{"compound": "WFe2B3", "space_group": "Amm2", "method": "LDA", "electronic DOS in a window of about ±0.4 eV centered on the Fermi energy [states/eV per atom]": 0.754, "spin polarization near the Fermi level [%]": -30.50, "maximum local spin moment [Bohr magnetons]": 1.323}
{"compound": "HfSi4Ta3", "space_group": "Pmmn", "method": "SCAN", "electronic DOS in a window of about ±0.4 eV centered on the Fermi energy [states/eV per atom]": 0.398}
{"compound": "L12 AlFe3", "system": "antiferromagnetic order between adjacent (111) planes", "method": "r2SCAN+rVV10", "electronic DOS in a window of about ±0.4 eV centered on the Fermi energy [states/eV per atom]": 0.983, "maximum local spin moment [Bohr magnetons]": 2.263, "measured": "AlFe3 (Fm-3m): ordered moment = 1.46 μB (for Fe, Fe II site, average)"}
{"compound": "HgSb", "space_group": "Pbca", "method": "PBE", "electronic DOS in a window of about ±0.4 eV centered on the Fermi energy [states/eV per atom]": 0.132}
{"compound": "Cd5O7Zn2", "space_group": "C2/m", "method": "WC", "electronic DOS in a window of about ±0.4 eV centered on the Fermi energy [states/eV per atom]": 0.264}
{"compound": "CrSb2", "space_group": "Fdd2", "method": "LAK", "electronic DOS in a window of about ±0.4 eV centered on the Fermi energy [states/eV per atom]": 0.246, "maximum local spin moment [Bohr magnetons]": 3.157, "measured": "CrSb2 (marcasite, Pnnm): ordered moment = 1.94 μB (for Cr, neutron diffraction)"}
{"compound": "ordered Hf0.5Zr0.5NbO4", "space_group": "P-4m2", "system": "(001) biaxial strain, ε = -1.5%", "method": "PBEsol", "remark": "doubtful", "electronic DOS in a window of about ±0.4 eV centered on the Fermi energy [states/eV per atom]": 0.526}
{"compound": "NbSeTe", "space_group": "P3m1", "system": "(0001) biaxial strain, ε = +2.25%", "method": "LDA", "remark": "doubtful", "electronic DOS in a window of about ±0.4 eV centered on the Fermi energy [states/eV per atom]": 0.761}
{"compound": "N2TaV", "space_group": "P-6", "system": "uniaxially strained by +1.5% along [1-100]", "method": "PBEsol", "electronic DOS in a window of about ±0.4 eV centered on the Fermi energy [states/eV per atom]": 0.313, "energy difference ΔE with respect to the unstrained lattice [meV/atom]": 2.675, "axial stress under uniaxial loading (tensile positive) [GPa]": 5.878}
{"compound": "CrFe2O4", "space_group": "Imma", "method": "r2SCAN", "electronic DOS in a window of about ±0.4 eV centered on the Fermi energy [states/eV per atom]": 0.447, "spin polarization near the Fermi level [%]": 15.62, "maximum local spin moment [Bohr magnetons]": 3.777}
{"compound": "C7GeSi8", "space_group": "Pm", "system": "under biaxial strain of +2% in the (100) plane, other dimensions fixed", "method": "PBEsol", "electronic DOS in a window of about ±0.4 eV centered on the Fermi energy [states/eV per atom]": 0.080, "mean biaxial stress (tension positive) [GPa]": 8.517}
{"compound": "cuprokalininite (Cr2CuS4)", "system": "pressure: 1.5 GPa", "method": "AM05", "electronic DOS in a window of about ±0.4 eV centered on the Fermi energy [states/eV per atom]": 0.452, "spin polarization near the Fermi level [%]": 80.44, "maximum local spin moment [Bohr magnetons]": 2.728}
{"compound": "ordered NbWS0.5Se3.5", "space_group": "P3m1", "system": "pressure: 4 GPa", "method": "PBE+D3(BJ)", "electronic DOS in a window of about ±0.4 eV centered on the Fermi energy [states/eV per atom]": 0.388}
{"compound": "ReSSe", "space_group": "P3m1", "method": "rVV10", "electronic DOS in a window of about ±0.4 eV centered on the Fermi energy [states/eV per atom]": 0.717}
{"compound": "Ca3O7OsZr", "space_group": "I4mm", "method": "PBEsol", "electronic DOS in a window of about ±0.4 eV centered on the Fermi energy [states/eV per atom]": 0.277, "spin polarization near the Fermi level [%]": 0.00, "maximum local spin moment [Bohr magnetons]": 0.059}
{"compound": "Nb2NiS5", "space_group": "Cmcm", "system": "under biaxial strain of -2.25% in the (010) plane, other dimensions fixed", "method": "LDA", "electronic DOS in a window of about ±0.4 eV centered on the Fermi energy [states/eV per atom]": 0.299}
{"compound": "Al5N7W2", "space_group": "P-6m2", "method": "r2SCAN", "electronic DOS in a window of about ±0.4 eV centered on the Fermi energy [states/eV per atom]": 0.203}
{"compound": "C7Ge5", "space_group": "P3m1", "system": "under biaxial strain of -3% in the (0001) plane, other dimensions fixed", "method": "GFN1-xTB (tight binding)", "electronic DOS in a window of about ±0.4 eV centered on the Fermi energy [states/eV per atom]": 0.180, "energy difference ΔE with respect to the unstrained lattice [meV/atom]": 28.78, "mean biaxial stress (tension positive) [GPa]": -14.35}
{"compound": "HfMn6Sn6", "space_group": "P6/mmm", "method": "PBEsol", "remark": "doubtful: the average over energy may be far from the value at the Fermi level itself, and can even change the other way", "electronic DOS in a window of about ±0.4 eV centered on the Fermi energy [states/eV per atom]": 0.541, "spin polarization near the Fermi level [%]": -1.39}
{"compound": "ordered NbS0.5SeTe0.5", "space_group": "P3m1", "system": "P3m1-type order, 19% pairs of dissimilar atoms", "method": "r2SCAN+D3(BJ)", "electronic DOS in a window of about ±0.4 eV centered on the Fermi energy [states/eV per atom]": 0.725, "configurational energy relative to the ordered P3m1 structure containing 8% unlike pairs [meV/atom]": 0.202}
{"compound": "Fe2KS6", "space_group": "Fd-3m", "system": "pressure: 8 GPa", "method": "RPBE", "remark": "not the ground state", "electronic DOS in a window of about ±0.4 eV centered on the Fermi energy [states/eV per atom]": 0.734, "spin polarization near the Fermi level [%]": -23.96, "maximum local spin moment [Bohr magnetons]": 1.290}
{"compound": "HfSi3V4", "space_group": "I4/mcm", "method": "r2SCAN", "electronic DOS in a window of about ±0.4 eV centered on the Fermi energy [states/eV per atom]": 0.749}
{"compound": "NiPd4Pt3Si8", "space_group": "Pm", "system": "pressure: 6 GPa", "method": "LDA", "electronic DOS in a window of about ±0.4 eV centered on the Fermi energy [states/eV per atom]": 0.251}
{"compound": "Mo5N6W", "space_group": "C2/m", "system": "+4.5% [100]/[010] shear strain", "method": "PBE", "electronic DOS in a window of about ±0.4 eV centered on the Fermi energy [states/eV per atom]": 0.489, "energy difference ΔE with respect to the unstrained lattice [meV/atom]": 16.25, "shearing stress [GPa]": 11.49}
{"compound": "TaNbN2", "space_group": "P-6", "system": "-1.5% biaxial strain in the (0001) plane", "method": "PW91", "electronic DOS in a window of about ±0.4 eV centered on the Fermi energy [states/eV per atom]": 0.128}
{"compound": "AlGa5N5Sb", "space_group": "Cm", "method": "r2SCAN", "remark": "doubtful", "electronic DOS in a window of about ±0.4 eV centered on the Fermi energy [states/eV per atom]": 0.102}
{"compound": "MoSeTe", "space_group": "Pm", "method": "PBEsol", "electronic DOS in a window of about ±0.4 eV centered on the Fermi energy [states/eV per atom]": 0.347}
{"compound": "Se4V3", "space_group": "C2/m", "system": "moments aligned ferromagnetically", "method": "PBE", "electronic DOS in a window of about ±0.4 eV centered on the Fermi energy [states/eV per atom]": 0.596, "spin polarization near the Fermi level [%]": 16.99, "maximum local spin moment [Bohr magnetons]": 1.616}
{"compound": "Al6Re", "space_group": "Cmcm", "system": "uniaxially strained by +0.8% along [100]", "method": "PBEsol", "electronic DOS in a window of about ±0.4 eV centered on the Fermi energy [states/eV per atom]": 0.245}
{"compound": "ordered Ta1.5Nb1.5VN4", "space_group": "P3m1", "system": "(0001) biaxial strain, ε = -1.6%", "method": "PBEsol", "electronic DOS in a window of about ±0.4 eV centered on the Fermi energy [states/eV per atom]": 0.118, "energy difference ΔE with respect to the unstrained lattice [meV/atom]": 13.42, "mean biaxial stress (tension positive) [GPa]": -13.32}
{"compound": "Co3P4Rh3Sc", "space_group": "Pm", "system": "uniaxially strained by -3.6% along [010], zero transverse strain", "method": "LDA", "electronic DOS in a window of about ±0.4 eV centered on the Fermi energy [states/eV per atom]": 0.572}
{"compound": "Sb3Th5", "space_group": "P6_3/mcm", "system": "same cell size and shape as Th5Bi3", "method": "r2SCAN+D3(BJ)+SOC", "electronic DOS in a window of about ±0.4 eV centered on the Fermi energy [states/eV per atom]": 0.976}